Calculated properties

Task: estimate the DFT-PBE result for InGaAlSb3 in P3m1.
Answer: lowest optical phonon at the zone centre (negative if imaginary) 38.86 cm⁻¹

Q: What does GW (G0W0@PBE) give for InAl2P3 in P3m1?
A: The calculated band gap is 1.87 eV.

Task: estimate the PBE+D3(BJ) result for Mo3WS8 in Imm2 (+1.5% uniaxial strain along [001], other dimensions held).
Answer: mean distance to the nearest neighbour 2.403 Å, shortest distance from S to its first shell of neighbours 2.401 Å and longest distance from S to its first shell of neighbours 2.419 Å

Task: estimate the PBE+D3(BJ) result for PdTeSe in P3m1 (-2% biaxial strain in the (11-20) plane).
Answer: volume 21.0 Å³/atom

Q: What does DFT (r2SCAN) give for ordered W$_{0.375}$Mo$_{0.625}$N in P-3m1 (at 3 GPa)?
A: The lattice constant a is 2.842 Å, the lattice constant c is 22.91 Å, the density is 11.85 g/cm³, the mean distance to the nearest neighbour is 2.153 Å, the shortest distance from Mo to its first shell of neighbours is 2.141 Å and the longest distance from Mo to its first shell of neighbours is 2.247 Å.

Q: What does AM05 give for NbCo$_{2}$Al in P4/mmm?
A: The density of states within about 0.2 eV of the Fermi level is 0.739 states/eV per atom and the mean Fermi velocity is 3.810 10⁵ m/s.

Task: estimate the TPSS result for Zr$_{4}$Nb$_{2}$C$_{3}$N$_{3}$ in P3m1 (remark: doubtful: it includes the strain energy of another functional's geometry).
Answer: energy of formation -1.26 eV/atom

Q: What does DFT (r2SCAN) give for NaTiSSe in Pmm2?
A: The density of states within about 0.2 eV of the Fermi level is 0.294 states/eV per atom, the mean Fermi velocity is 0.890 10⁵ m/s, the spin polarisation near the Fermi level is 99.29 % and the largest spin moment on one atom is 0.919 μB.

Task: estimate the PBE+D3(BJ) result for SnSb$_{2}$O$_{6}$ in R3.
Answer: volume 15.0 Å³/atom

Task: estimate the PET-OMat-S+D3(BJ) (machine-learned potential) result for YBi$_{2}$O$_{4}$Cl in P4/mmm (biaxial ε$_{∥}$ = +2.25%, (110) plane).
Answer: volume 17.2 Å³/atom
In experiments on unstrained YBi2O4Cl (P4/mmm), the volume is 16.46 Å³/atom (diffraction).

Q: What does MACE-MPA-0 (machine-learned potential) give for Ca2MgOsO6 in Fm-3m (remark: without LO-TO splitting)?
A: The top optical phonon is 823 cm-1.

Task: estimate the AM05 result for ordered W$_{0.5}$Mo$_{0.5}$O$_{3}$ in Fm-3m (uniaxial strain ε = -0.5% along [111]) (remark: doubtful: the gap is so narrow that the bands may be crossed or inverted).
Answer: calculated smallest direct gap 0.053 eV

Task: estimate the hybrid DFT (HSE06) result for tin dioxide in P3$_{1}$21.
Answer: calculated band gap 3.49 eV
Measurements on SnO2 (phase not stated) find a band gap of 3.6 eV (bulk, approximate).

Q: What does DFT-PBE give for Cd$_{5}$ZnS$_{6}$ in P3m1 (+1% (0001) biaxial strain, out-of-plane dimension fixed)?
A: The energy relative to the unstrained cell is 1.788 meV/atom and the mean in-plane stress, positive in tension is 1.145 GPa.

Task: estimate the MACE-MPA-0 (machine-learned potential) result for AuAl in Fd-3m (remark: without LO-TO splitting).
Answer: top optical phonon 229 cm-1

Q: What does DFT (LDA) give for MgGe2PbO5 in P3m1 (remark: doubtful: the gap is so narrow that the bands may be crossed or inverted)?
A: The calculated smallest direct gap is 0.193 eV.

Q: What does PBE+SOC give for Cd2Bi in P63/mmc (remark: doubtful)?
A: The density of states within about 0.2 eV of the Fermi level is 0.522 states/eV per atom.

Task: estimate the PBE0@PBE result for CdSnSi$_{2}$O$_{7}$ in C2 (biaxial ε$_{∥}$ = -1.5%, (001) plane).
Answer: calculated band gap 5.18 eV

Q: What does DFT-PBE give for cristobalite-type AlPO4 in I-4?
A: The volume is 16.1 Å³/atom.
In experiments on AlPO4 (P3221), the volume is 12.88 Å³/atom (298 K, diffraction).

Q: What does DFT-PBEsol give for nickel (uniaxial strain ε = -0.8% along [001])?
A: The density of states within about 0.2 eV of the Fermi level is 1.646 states/eV per atom, the mean Fermi velocity is 2.860 10⁵ m/s, the spin polarisation near the Fermi level is -79.45 %, the largest spin moment on one atom is 0.628 μB, the energy relative to the unstrained cell is 0.384 meV/atom and the uniaxial stress, positive in tension is -1.393 GPa.
As measured, unstrained Ni (fcc, Fm-3m) has an ordered moment of 0.6 μB (for Ni, 0 K, neutron diffraction).

Q: What does DFT-PBE give for Sr$_{3}$EuSi$_{8}$ in R32?
A: The net moment is 0.57 μB/atom.

Q: What does DFT (r2SCAN) give for beta-yttrium disilicate in C2/m (biaxial ε$_{∥}$ = -2%, (100) plane)?
A: The energy relative to the unstrained cell is 6.958 meV/atom and the mean in-plane stress, positive in tension is -4.013 GPa.

Task: estimate the DFT (LDA) result for PdFe in P-3m1.
Answer: density of states within about 0.2 eV of the Fermi level 1.086 states/eV per atom, mean Fermi velocity 2.788 10⁵ m/s, spin polarisation near the Fermi level -66.95 % and largest spin moment on one atom 2.708 μB
When PdFe (CuAu type, P4/mmm) is measured, the ordered moment is 2.9 μB (for Fe, ordered state).

Task: estimate the PBE+SOC result for Sn$_{2}$CGe in R3m.
Answer: density of states within about 0.2 eV of the Fermi level 0.191 states/eV per atom and mean Fermi velocity 4.071 10⁵ m/s